How well do first-principles methods describe trigonal FeGa2S4?

Lattice constant a
- calculated, rVV10: 3.624 Å
- calculated, rev-vdW-DF2: 3.624 Å
- experiment: 3.654 Å (diffraction)